Computed values

TlCuThSe3 [Cmcm, No. 63] by r2SCAN+rVV10 => cell volume per atom 27 Å^3/atom [observed: volume = 26.79 Å³/atom (100 K, diffraction)]
LiAlSiS4 [I-4, No. 82] by r2SCAN => formation energy from the elements -1.1 eV/atom